vdW-DF-cx gives Si₂O₃Cl₂ (space group P321) a theoretical offset of the lowest direct gap above the band gap E_g in a free-standing single layer of 0.00 eV, an ionisation energy of a free-standing layer of 8.14 eV, a vacuum-level shift from one side of a freestanding layer to the other of 0.00 eV, a theoretical band gap increase from bulk to freestanding monolayer of 0.23 eV and an isolated-layer net areal moment density m/A of 0 μB per nm².

r2SCAN gives ScCoBe4 (space group Cmmm) an incompressibility of 120 GPa.

DD-r2SCANH with spin-orbit coupling predicts that ZrS₂ (space group P-3m1) has an excess of the smallest direct bandgap over the fundamental bandgap at the DD-r2SCANH level of 0.75 eV.

r2SCAN predicts that Na₅VO₄F₂ (space group P2₁) has an average volume per atom of 14.3 Å^3/atom.

r2SCAN predicts that Ba7NbSi2N9 (space group P21/m) has an average volume per atom of 19.1 Å^3/atom.

r2SCAN predicts that K3PdH5 (space group P4/mbm) has an average volume per atom of 17.3 Å^3/atom. In experiments on it, the volume is 17.83 Å³/atom (diffraction).

r2SCAN predicts that NiZnSi (space group F-43m) has a density ρ of 6.15 g/cm3, an E_compound − E_competing phases of 129 meV/atom, an E_coh per atom of 3.81 eV per atom and a D(E_F) of 0.40 per eV per atom.

r2SCAN+U gives FeNbO₄ (space group I4₁md) a ΔH_f of -2.44 eV per atom.

r2SCAN+U predicts that NiVF₄ (space group Cmmm) has an average volume per atom of 11.8 Å^3/atom.

r2SCAN predicts that Li₁₁Sr₂N₅ (space group Cmmm) has a ΔH_f of -0.50 eV per atom.

r2SCAN predicts that La2TiS5 (space group Pba2) has an average volume per atom of 22.1 Å^3/atom.

r2SCAN predicts that RbTaWO₆ (space group Ima2) has a ΔH_f of -2.71 eV per atom.

r2SCAN gives Zr₂Ni₁₂P₇ (space group P-6) a ΔH_f of -0.78 eV per atom.

r2SCAN predicts that Fe2MnSb (space group Cmcm) has a density ρ of 7.44 g/cm3, an E_compound − E_competing phases of 79 meV/atom, an E_coh per atom of 3.81 eV per atom and a D(E_F) of 0.54 per eV per atom.

r2SCAN gives L12 TaRh3 (space group Pm-3m) an incompressibility of 287 GPa.

r2SCAN predicts that Sc₆Co₆Ni₁₆Al (space group Fm-3m) has a net spin moment of 0.44 μB/atom.

r2SCAN with independent particles and HSE06's gap gives CaLa2Cu2O6 (space group I4/mmm) (gap: HSE06, wavelength: 589, thickness: 500) a polarization anisotropy of the absorption onset of 0.00 eV, an α at λ = 589 nm of 0.00 per μm, a theoretical maximum solar cell efficiency for a film 500 nm thick of 1.2 %, an independent-particle electronic dielectric constant of 5.27 and an Abbe number (ν_d) of 9.7.

PBE gives ferroelectric orthorhombic HfO₂ an average volume per atom of 11.4 Å^3/atom. In the lab, HfO2 (P21/c) shows a volume of 11.53 Å³/atom (diffraction).

r2SCAN predicts that LiWS₂ (space group P-1) has a ΔH_f of -1.01 eV per atom.

r2SCAN gives VNiRu₃Be₃ (space group R-3m) a ΔH_f of -0.29 eV per atom.

r2SCAN+rVV10 gives Na₂Sn₂Te₃ (space group I2₁3) a density ρ of 5.25 g/cm3, an E_compound − E_competing phases of 52 meV/atom and an E_coh per atom of 2.97 eV per atom.

r2SCAN predicts that Ba₃Y₂UO₉ (space group P6₃/mmc) has an average volume per atom of 17.1 Å^3/atom.

PBE gives LuCu5S4 (space group P21/m) a theoretical direct band gap of 1.16 eV.

HSE06 predicts that LiAlS₂ (space group I4₁/amd) has a theoretical direct band gap of 3.38 eV.